Simulation summary

According to r2SCAN, Reuss's bound at 300 K, NaSrMg (P3m1) has a Reuss bulk modulus at 300 K by r2SCAN of 14.8 GPa. At the r2SCAN+U level, delafossite RhCuO2 (R-3m, rhombohedral) shows a density of 7.02 g/cm³ and an energy above competing phases of -50 meV/atom. According to r2SCAN, MoTaTiScC4 (P63mc, hexagonal) has a bulk modulus of 272 GPa. According to HSE06, MoNd2O6 (C2/c, monoclinic) (remark: 4f levels left out) has a computed least direct gap of 3.54 eV. According to r2SCAN, Be2GeO4 (Pmn21, orthorhombic) has a formation energy of -2.4 eV per atom. At the r2SCAN level, Nb2BaKO5F (P4/mmm, tetragonal) shows a net magnetic moment of 0.0 μB per atom. According to Boltzmann equation in PET-MAD, on a structure that the potential relaxed and DFT didn't, Pb8BaRb6O12 (R3, rhombohedral) (temperature: 300) has a share of the lattice thermal conductivity that is tunnelling between modes at 300 K by the Boltzmann equation in a learned potential of 37.07 %, a share of the heat-carrying phonons' scattering that is by four-phonon collisions at 300 K by the Boltzmann equation in a learned potential of 10.9 %, a free path beyond which half of the heat is carried at 300 K by the Boltzmann equation in a learned potential of 22.5 nm, a lattice thermal conductivity along a at 300 K by the Boltzmann equation in a learned potential of 0.61 W/(m K), a lattice thermal conductivity along b at 300 K by the Boltzmann equation in a learned potential of 0.61 W/(m K) and a lattice thermal conductivity along c at 300 K by the Boltzmann equation in a learned potential of 0.58 W/(m K). At the r2SCAN level, the (11-1) surface of ScSbO4 (P2/c) shows a surface energy of 1.2 J/m². According to Boltzmann equation in the hybrid HSE06, Al2ZnSiAs4 (I-42m, tetragonal) (temperature: 300) has a mean lattice thermal conductivity at 300 K by the Boltzmann equation in HSE06 of 30.03 W/(m K), a lattice thermal conductivity in its worst direction at 300 K by the Boltzmann equation in HSE06 of 29.98 W/(m K), a ratio of the best direction's lattice thermal conductivity to the worst's at 300 K by the Boltzmann equation in HSE06 of 1.00, a mean width of the phonons, as a share of their frequency, at 300 K by the Boltzmann equation in HSE06 of 0.42 % and a share of the lattice thermal conductivity that is tunnelling between modes at 300 K by the Boltzmann equation in HSE06 of 0.41 %. At the Boltzmann equation in the hybrid HSE06 level, Mn4HgBa6O15 (R32, rhombohedral) (temperature: 300) (remark: without scattering by spins) shows a mean lattice thermal conductivity in HSE06 at 300 K of 1.32 W/(m K), a lattice thermal conductivity in its worst direction at 300 K by the Boltzmann equation in HSE06 of 1.07 W/(m K) and a ratio of the best direction's lattice thermal conductivity to the worst's at 300 K by the Boltzmann equation in HSE06 of 1.67. At the r2SCAN+U level, Ni2K5O4F (P4/nmm, tetragonal) shows a largest atomic moment of 1.36 μB, a magnetisation of 0.00 T and a lead of parallel spins over the best other order of -6 meV per magnetic atom. According to r2SCAN, quasi-harmonic to first order, Li4NaF5 (R-3m, rhombohedral) has a mean linear thermal expansion at 300 K by r2SCAN of 37.2 10⁻⁶/K, a mean Grüneisen parameter at 300 K by r2SCAN of 1.86 and a thermal pressure coefficient at 300 K by r2SCAN of 7.22 MPa/K. According to r2SCAN, AlCuSi2As4 (I-4, tetragonal) has a volume of 21 Å³ per atom. At the Boltzmann equation in PET-MAD, on a structure that the potential relaxed and DFT didn't level, chalcopyrite CuBS2 (temperature: 300) shows a mean lattice thermal conductivity at 300 K by the Boltzmann equation in a learned potential of 10.38 W/(m K), a lattice thermal conductivity in its best direction at 300 K by the Boltzmann equation in a learned potential of 11.58 W/(m K), a lattice thermal conductivity in its worst direction at 300 K by the Boltzmann equation in a learned potential of 9.79 W/(m K), a ratio of the best direction's lattice thermal conductivity to the worst's at 300 K by the Boltzmann equation in a learned potential of 1.18, a mean lattice thermal conductivity with one isotope of each element at 300 K by the Boltzmann equation in a learned potential of 10.54 W/(m K) and a mean width of the phonons, as a share of their frequency, at 300 K by the Boltzmann equation in a learned potential of 1.61 %. At the G0W0 with the Bethe-Salpeter equation (from r2SCAN) level, ilmenite-type SnTiO3 (remark: estimated for the indirect exciton, with the direct one at 3.03 eV) shows a computed optical gap by G0W0 and the Bethe-Salpeter equation of 2.58 eV. Experimentally, it has a band gap of 1.82 eV (powder, diffuse reflectance). At the r2SCAN level, Ruddlesden-Popper Ti3Ca4O10 shows a volume of 12 Å³ per atom.